{"compound": "α-silicon nitride", "method": "DFT-r2SCAN", "density [g/cm³]": 3.19, "energy above competing phases [meV/atom]": -497, "cohesive energy [eV/atom]": 6.02, "experimental value": "density 3.2 g/cm³ (α, 300 K), cohesive energy 3993.2 kJ/mol (α)"}
{"compound": "Ho₃OsO₇", "space_group": "C222₁, #20", "method": "DFT-r2SCAN", "density [g/cm³]": 9.39, "energy above competing phases [meV/atom]": -17}
{"compound": "Ag2BiO3", "space_group": "Pnn2", "method": "DFT-HSE06", "calculated least direct gap [eV]": 1.86, "density [g/cm³]": 8.56, "energy above competing phases [meV/atom]": 14, "experimental value": "optical gap 1.25 eV (roughly, at an unstated temperature, by spectroscopic ellipsometry, on a polycrystal)"}
{"compound": "PdS (palladium(II) sulfide)", "space_group": "P4₂/mmc, #131", "method": "DFT-r2SCAN", "density [g/cm³]": 6.10, "energy above competing phases [meV/atom]": 8, "cohesive energy [eV/atom]": 3.99, "experimental value": "PdS (B34, P42/m): density 6.6 g/cm³; PdS (P42/m): cohesive energy 3.8 eV per atom"}